Simulation summary

Formula, Space group, System, Functional, Remark, Result, measured
AlGaInN₃, #156, -, PET-MAD-S 1.6 (machine-learned potential), -, bulk modulus 177 GPa, -
HfTiNbVN4, P2/m, -, GGA-PBE, -, density of states within about 0.2 eV of the Fermi level 0.470 states/eV per atom; spin polarisation near the Fermi level 10.21 %; largest spin moment on one atom 1.358 μB, -
SnAsBr, P3m1, -, DFT-LDA, without LO-TO splitting, top optical phonon 213 cm⁻¹, -
Mo3Co, Pm-3n, -, DFT-LDA, -, net moment 0.19 μB per atom, -
CdZn4O5, I-4m2, -, r2SCAN meta-GGA, -, mean electron mass 0.14 electron masses, -
PS₃Sn, #12, -, rev-vdW-DF2, -, calculated band gap 0.83 eV, -
C, -, "sheet, -1% uniaxial strain in its plane, at right angles to a shortest lattice vector", PW91, -, lowest optical phonon at the zone centre (negative if imaginary) 813.2 cm⁻¹, -
γ-TiCu, P4/nmm, +0.75% biaxial strain in the (001) plane, DFT-LDA, -, volume 13.5 Å³ per atom, unstrained TiCu (P4/nmm): volume 14.22 Å³/atom (diffraction)
h-BN, #194, uniaxial strain ε = +1.6% along [112̄0], non-SCC DFTB+LJ (tight binding), -, mean electron mass 0.59 electron masses, -
HfTiIr2Si4, Pm, -, GGA-PBE, -, density of states within about 0.2 eV of the Fermi level 0.545 states/eV per atom, -
ordered Sn₀.₀₆₂₅Ge₀.₁₈₇₅Si₀.₇₅, #8, "ε_biax = +2.4% in the (100) plane, all other strains zero", GGA-PBEsol, doubtful: the gap is so narrow that the bands may be inverted, mean electron mass 0.29 electron masses, -
ordered AsSbSe₁.₅Te₁.₅, #8, -, PBE+D3(BJ), -, mean distance from the As site to its 3 nearest neighbours 2.631 Å, -
O₂Sn, #5, -, MACE-MPA-0 (machine-learned potential), -, energy of formation -1.45 eV per atom, "O2Sn (P42/mnm): formation enthalpy -580.8 kJ/mol (298 K, combustion calorimetry)"
Sc4InN5, R-3m, +1.12% shear strain between [0001] and [1-100], GGA-PBEsol, -, calculated band gap 0.36 eV, -
La₂LuO₆Y, #156, "+1% uniaxial deformation along [0001], cell otherwise fixed", AM05, -, hole mass (harmonic mean over directions) 1.116 m_e, -
Pt₂Si₂Y, #129, -, GGA-PBE, -, volume 17.4 Å³ per atom, -
ordered PtGe₀.₂₅Si₀.₇₅, #6, uniaxial strain ε = -1.5% along [010], MACE-MPA-0 (machine-learned potential), -, "energy relative to the unstrained cell 1.426 meV/atom; uniaxial stress, positive in tension -1.955 GPa", -
MnCoPdNi, Pmmm, -1% biaxial strain in the (001) plane, GGA-PBEsol, -, "density of states within about 0.2 eV of the Fermi level 1.302 states/eV per atom; spin polarisation near the Fermi level -1.65 %; largest spin moment on one atom 3.058 μB; energy relative to the unstrained cell 1.968 meV/atom; mean in-plane stress, positive in tension -2.350 GPa", -
ordered Mg₀.₅Zn₀.₅O, #164, -, GGA-PBEsol, -, hole mass (harmonic mean over directions) 1.250 m_e, -
ordered Hf₀.₅Ti₀.₅Br₂.₅Cl₁.₅, #1, -, PBE+D3(BJ), -, lattice constant a 6.202 Å; lattice constant b 6.363 Å; lattice constant c 7.664 Å; density 4.171 g/cm³; mean distance to the nearest neighbour 2.411 Å; shortest distance from Cl to its first shell of neighbours 2.190 Å, -
As₂CoNiSi₂, #160, shear strain of +3.6% between the [11̄00] and [112̄0] directions, WC, -, calculated band gap 0.00 eV, -
MoS₄Zr, #8, -, PBE+D3(BJ), -, density of states within about 0.2 eV of the Fermi level 0.563 states/eV per atom, -
gamma-AlTi, #123, uniaxial strain ε = -1% along [100], MACE-MPA-0 (machine-learned potential), -, volume 16.1 Å³ per atom, -
hexagonal close-packed Zn, -, -, DFT-LDA, -, density of states within about 0.2 eV of the Fermi level 0.177 states/eV per atom; mean Fermi velocity 14.67 10⁵ m/s, -
Ta2WN3, R32, -, SevenNet-l3i5 (machine-learned potential), -, bulk modulus 311 GPa, -
Cl₃F₃Y₂, #187, -, PET-MAD-S 1.6 (machine-learned potential), without LO-TO splitting, top optical phonon 395 cm⁻¹, -
As₂Ga₃Sb, #119, -, DFT-LDA, -, bulk modulus 66 GPa, -
O₃S₃Ti₂Y₂, #115, -, GGA-PBEsol, -, lattice constant a 3.670 Å; lattice constant c 12.30 Å; density 4.185 g/cm³; mean distance to the nearest neighbour 2.205 Å, -
ordered WS₁.₅Se₀.₅, #156, uniaxial strain ε = +3% along [112̄0], PBE+D3(BJ), -, lattice constant a 3.193 Å; lattice constant c 12.24 Å; density 8.194 g/cm³; mean distance to the nearest neighbour 2.422 Å; shortest distance from S to its first shell of neighbours 2.399 Å; longest distance from S to its first shell of neighbours 2.431 Å, -
MgO₃Zn₂, #186, -, rSCAN, -, volume 11.8 Å³ per atom, -
FeMnP₂Te₆, -, free-standing 2D crystal, GGA-PBEsol, -, calculated band gap 0.00 eV, -
tetragonal LaC2, I4/mmm, -, GGA-PBE, -, density of states within about 0.2 eV of the Fermi level 0.350 states/eV per atom; mean Fermi velocity 7.088 10⁵ m/s, -